Simulation summary

[a learned potential, on a structure that the potential relaxed and DFT didn't] Ba3PtTe4 (space group P4/mmm): equilibrium volume V0 from ML force field relaxation only (no DFT relaxation) = 33.56 Å³ per atom, formation energy from a machine-learning potential on its own relaxed structure without DFT relaxation = -1.425 eV atom⁻¹, ΔE_MLIP vs. competing phases (MLIP-relaxed, not DFT-relaxed) = 226 meV atom⁻¹
[a learned potential, on a structure that the potential relaxed and DFT didn't] tetragonal W4OsSi10 (space group I4/m): equilibrium volume V0 from ML force field relaxation only (no DFT relaxation) = 13.31 Å³ per atom, formation energy from a machine-learning potential on its own relaxed structure without DFT relaxation = -0.226 eV atom⁻¹, ΔE_MLIP vs. competing phases (MLIP-relaxed, not DFT-relaxed) = 94 meV atom⁻¹
[a learned potential, on a structure that the potential relaxed and DFT didn't] orthorhombic Nb12Si11B (space group Amm2): equilibrium volume V0 from ML force field relaxation only (no DFT relaxation) = 14.88 Å³ per atom, formation energy from a machine-learning potential on its own relaxed structure without DFT relaxation = -0.580 eV atom⁻¹, ΔE_MLIP vs. competing phases (MLIP-relaxed, not DFT-relaxed) = 88 meV atom⁻¹
[a learned potential, on a structure that the potential relaxed and DFT didn't] trigonal Sc2IrTe6 (space group P-31m): equilibrium volume V0 from ML force field relaxation only (no DFT relaxation) = 27.68 Å³ per atom, formation energy from a machine-learning potential on its own relaxed structure without DFT relaxation = -0.720 eV atom⁻¹, ΔE_MLIP vs. competing phases (MLIP-relaxed, not DFT-relaxed) = 192 meV atom⁻¹
[a learned potential, on a structure that the potential relaxed and DFT didn't] hexagonal Ta5PtB8 (space group P-6m2): equilibrium volume V0 from ML force field relaxation only (no DFT relaxation) = 10.19 Å³ per atom, formation energy from a machine-learning potential on its own relaxed structure without DFT relaxation = -0.692 eV atom⁻¹, ΔE_MLIP vs. competing phases (MLIP-relaxed, not DFT-relaxed) = 59 meV atom⁻¹
[a learned potential, on a structure that the potential relaxed and DFT didn't] Na2B3C3 (space group P63/mcm): equilibrium volume V0 from ML force field relaxation only (no DFT relaxation) = 10.45 Å³ per atom, formation energy from a machine-learning potential on its own relaxed structure without DFT relaxation = -0.022 eV atom⁻¹, ΔE_MLIP vs. competing phases (MLIP-relaxed, not DFT-relaxed) = 122 meV atom⁻¹
[a learned potential, on a structure that the potential relaxed and DFT didn't] tetragonal Sc4GeN3 (space group P4mm): equilibrium volume V0 from ML force field relaxation only (no DFT relaxation) = 14.21 Å³ per atom, formation energy from a machine-learning potential on its own relaxed structure without DFT relaxation = -1.505 eV atom⁻¹, ΔE_MLIP vs. competing phases (MLIP-relaxed, not DFT-relaxed) = 301 meV atom⁻¹
[a learned potential, on a structure that the potential relaxed and DFT didn't] tetragonal BaLa2Sc2Si2S (space group P4/mmm): equilibrium volume V0 from ML force field relaxation only (no DFT relaxation) = 27.05 Å³ per atom, formation energy from a machine-learning potential on its own relaxed structure without DFT relaxation = -1.052 eV atom⁻¹, ΔE_MLIP vs. competing phases (MLIP-relaxed, not DFT-relaxed) = 52 meV atom⁻¹
[a learned potential, on a structure that the potential relaxed and DFT didn't] Hf10Ge7 (space group P-31m): equilibrium volume V0 from ML force field relaxation only (no DFT relaxation) = 18.68 Å³ per atom, formation energy from a machine-learning potential on its own relaxed structure without DFT relaxation = -0.767 eV atom⁻¹, ΔE_MLIP vs. competing phases (MLIP-relaxed, not DFT-relaxed) = 23 meV atom⁻¹
[a learned potential, on a structure that the potential relaxed and DFT didn't] cubic NaZn4Se4I (space group P2_13): equilibrium volume V0 from ML force field relaxation only (no DFT relaxation) = 23.75 Å³ per atom, formation energy from a machine-learning potential on its own relaxed structure without DFT relaxation = -0.905 eV atom⁻¹, ΔE_MLIP vs. competing phases (MLIP-relaxed, not DFT-relaxed) = 121 meV atom⁻¹
[a learned potential, on a structure that the potential relaxed and DFT didn't] cubic Ta2O5 (space group Fm-3m): equilibrium volume V0 from ML force field relaxation only (no DFT relaxation) = 15.95 Å³ per atom, formation energy from a machine-learning potential on its own relaxed structure without DFT relaxation = -3.027 eV atom⁻¹, ΔE_MLIP vs. competing phases (MLIP-relaxed, not DFT-relaxed) = 60 meV atom⁻¹; vs measured: Ta2O5 (Pmmm): volume = 12.73 Å³/atom (diffraction); Ta2O5 (phase not stated): formation enthalpy = -2090.9 kJ/mol (298 K)
[a learned potential, on a structure that the potential relaxed and DFT didn't] trigonal Zr4Pb2C2N (space group P-3m1): equilibrium volume V0 from ML force field relaxation only (no DFT relaxation) = 16.86 Å³ per atom, formation energy from a machine-learning potential on its own relaxed structure without DFT relaxation = -0.964 eV atom⁻¹, ΔE_MLIP vs. competing phases (MLIP-relaxed, not DFT-relaxed) = 84 meV atom⁻¹
[a learned potential, on a structure that the potential relaxed and DFT didn't] monoclinic Cd8Zn23InNTe31 (space group Cm): equilibrium volume V0 from ML force field relaxation only (no DFT relaxation) = 28.97 Å³ per atom, formation energy from a machine-learning potential on its own relaxed structure without DFT relaxation = -0.530 eV atom⁻¹, ΔE_MLIP vs. competing phases (MLIP-relaxed, not DFT-relaxed) = 27 meV atom⁻¹
[a learned potential, on a structure that the potential relaxed and DFT didn't] triclinic Ba15GdCdSc15O40 (space group P1): equilibrium volume V0 from ML force field relaxation only (no DFT relaxation) = 15.39 Å³ per atom, formation energy from a machine-learning potential on its own relaxed structure without DFT relaxation = -3.455 eV atom⁻¹, ΔE_MLIP vs. competing phases (MLIP-relaxed, not DFT-relaxed) = 46 meV atom⁻¹
[a learned potential, on a structure that the potential relaxed and DFT didn't] tetragonal Nb2Co2Sn (space group P4/mbm): equilibrium volume V0 from ML force field relaxation only (no DFT relaxation) = 15.14 Å³ per atom, formation energy from a machine-learning potential on its own relaxed structure without DFT relaxation = -0.163 eV atom⁻¹, ΔE_MLIP vs. competing phases (MLIP-relaxed, not DFT-relaxed) = 106 meV atom⁻¹
[a learned potential, on a structure that the potential relaxed and DFT didn't] orthorhombic SmWN3 (space group Iba2): equilibrium volume V0 from ML force field relaxation only (no DFT relaxation) = 13.76 Å³ per atom, formation energy from a machine-learning potential on its own relaxed structure without DFT relaxation = -0.934 eV atom⁻¹, ΔE_MLIP vs. competing phases (MLIP-relaxed, not DFT-relaxed) = 62 meV atom⁻¹
[a learned potential, on a structure that the potential relaxed and DFT didn't] CsTa15Nb10Te6Se4 (space group P4): equilibrium volume V0 from ML force field relaxation only (no DFT relaxation) = 23.57 Å³ per atom, formation energy from a machine-learning potential on its own relaxed structure without DFT relaxation = -0.390 eV atom⁻¹, ΔE_MLIP vs. competing phases (MLIP-relaxed, not DFT-relaxed) = 39 meV atom⁻¹
[a learned potential, on a structure that the potential relaxed and DFT didn't] Ba4Sb3 (space group I-43d): equilibrium volume V0 from ML force field relaxation only (no DFT relaxation) = 39.78 Å³ per atom, formation energy from a machine-learning potential on its own relaxed structure without DFT relaxation = -1.219 eV atom⁻¹, ΔE_MLIP vs. competing phases (MLIP-relaxed, not DFT-relaxed) = 25 meV atom⁻¹
[a learned potential, on a structure that the potential relaxed and DFT didn't] hexagonal YMg23 (space group P-62m): equilibrium volume V0 from ML force field relaxation only (no DFT relaxation) = 23.20 Å³ per atom, formation energy from a machine-learning potential on its own relaxed structure without DFT relaxation = 0.000 eV atom⁻¹, ΔE_MLIP vs. competing phases (MLIP-relaxed, not DFT-relaxed) = 15 meV atom⁻¹
[a learned potential, on a structure that the potential relaxed and DFT didn't] rhombohedral Na3C2As (space group R-3m): equilibrium volume V0 from ML force field relaxation only (no DFT relaxation) = 19.35 Å³ per atom, formation energy from a machine-learning potential on its own relaxed structure without DFT relaxation = -0.309 eV atom⁻¹, ΔE_MLIP vs. competing phases (MLIP-relaxed, not DFT-relaxed) = 34 meV atom⁻¹
[a learned potential, on a structure that the potential relaxed and DFT didn't] monoclinic Ga3O4 (space group Cm): equilibrium volume V0 from ML force field relaxation only (no DFT relaxation) = 11.73 Å³ per atom, formation energy from a machine-learning potential on its own relaxed structure without DFT relaxation = -2.023 eV atom⁻¹, ΔE_MLIP vs. competing phases (MLIP-relaxed, not DFT-relaxed) = 147 meV atom⁻¹
[a learned potential, on a structure that the potential relaxed and DFT didn't] tetragonal Ru2ZnB2 (space group I4/mmm): equilibrium volume V0 from ML force field relaxation only (no DFT relaxation) = 10.73 Å³ per atom, formation energy from a machine-learning potential on its own relaxed structure without DFT relaxation = -0.095 eV atom⁻¹, ΔE_MLIP vs. competing phases (MLIP-relaxed, not DFT-relaxed) = 190 meV atom⁻¹
[a learned potential, on a structure that the potential relaxed and DFT didn't] hexagonal NaAl3B8 (space group P6/mmm): equilibrium volume V0 from ML force field relaxation only (no DFT relaxation) = 9.06 Å³ per atom, formation energy from a machine-learning potential on its own relaxed structure without DFT relaxation = -0.065 eV atom⁻¹, ΔE_MLIP vs. competing phases (MLIP-relaxed, not DFT-relaxed) = 61 meV atom⁻¹
[a learned potential, on a structure that the potential relaxed and DFT didn't] cubic Sc6Ni8Pt8Si7 (space group Fm-3m): equilibrium volume V0 from ML force field relaxation only (no DFT relaxation) = 14.22 Å³ per atom, formation energy from a machine-learning potential on its own relaxed structure without DFT relaxation = -0.898 eV atom⁻¹, ΔE_MLIP vs. competing phases (MLIP-relaxed, not DFT-relaxed) = 56 meV atom⁻¹
[a learned potential, on a structure that the potential relaxed and DFT didn't] Pt7Ag8Sn (space group Amm2): equilibrium volume V0 from ML force field relaxation only (no DFT relaxation) = 15.96 Å³ per atom, formation energy from a machine-learning potential on its own relaxed structure without DFT relaxation = -0.043 eV atom⁻¹, ΔE_MLIP vs. competing phases (MLIP-relaxed, not DFT-relaxed) = 83 meV atom⁻¹
[a learned potential, on a structure that the potential relaxed and DFT didn't] monoclinic LuHf24Si7O63F (space group Cm): equilibrium volume V0 from ML force field relaxation only (no DFT relaxation) = 10.58 Å³ per atom, formation energy from a machine-learning potential on its own relaxed structure without DFT relaxation = -3.710 eV atom⁻¹, ΔE_MLIP vs. competing phases (MLIP-relaxed, not DFT-relaxed) = 69 meV atom⁻¹
[a learned potential, on a structure that the potential relaxed and DFT didn't] triclinic Cu7O8 (space group P-1): equilibrium volume V0 from ML force field relaxation only (no DFT relaxation) = 10.04 Å³ per atom, formation energy from a machine-learning potential on its own relaxed structure without DFT relaxation = -0.623 eV atom⁻¹, ΔE_MLIP vs. competing phases (MLIP-relaxed, not DFT-relaxed) = 94 meV atom⁻¹
[a learned potential, on a structure that the potential relaxed and DFT didn't] trigonal LuAuZr2N4 (space group P-3m1): equilibrium volume V0 from ML force field relaxation only (no DFT relaxation) = 13.59 Å³ per atom, formation energy from a machine-learning potential on its own relaxed structure without DFT relaxation = -1.404 eV atom⁻¹, ΔE_MLIP vs. competing phases (MLIP-relaxed, not DFT-relaxed) = 114 meV atom⁻¹
[a learned potential, on a structure that the potential relaxed and DFT didn't] LiPb3SiS4Br3 (space group P63): equilibrium volume V0 from ML force field relaxation only (no DFT relaxation) = 24.68 Å³ per atom, formation energy from a machine-learning potential on its own relaxed structure without DFT relaxation = -0.925 eV atom⁻¹, ΔE_MLIP vs. competing phases (MLIP-relaxed, not DFT-relaxed) = -11 meV atom⁻¹
[a learned potential, on a structure that the potential relaxed and DFT didn't] rhombohedral Pt6Zn2InSi8 (space group R3m): equilibrium volume V0 from ML force field relaxation only (no DFT relaxation) = 16.60 Å³ per atom, formation energy from a machine-learning potential on its own relaxed structure without DFT relaxation = -0.429 eV atom⁻¹, ΔE_MLIP vs. competing phases (MLIP-relaxed, not DFT-relaxed) = 67 meV atom⁻¹
[a learned potential, on a structure that the potential relaxed and DFT didn't] trigonal Ba2Ta6Ru51 (space group P321): equilibrium volume V0 from ML force field relaxation only (no DFT relaxation) = 15.70 Å³ per atom, formation energy from a machine-learning potential on its own relaxed structure without DFT relaxation = -0.009 eV atom⁻¹, ΔE_MLIP vs. competing phases (MLIP-relaxed, not DFT-relaxed) = 89 meV atom⁻¹
[a learned potential, on a structure that the potential relaxed and DFT didn't] AlTa4N5 (space group P63/mmc): equilibrium volume V0 from ML force field relaxation only (no DFT relaxation) = 10.15 Å³ per atom, formation energy from a machine-learning potential on its own relaxed structure without DFT relaxation = -1.305 eV atom⁻¹, ΔE_MLIP vs. competing phases (MLIP-relaxed, not DFT-relaxed) = 43 meV atom⁻¹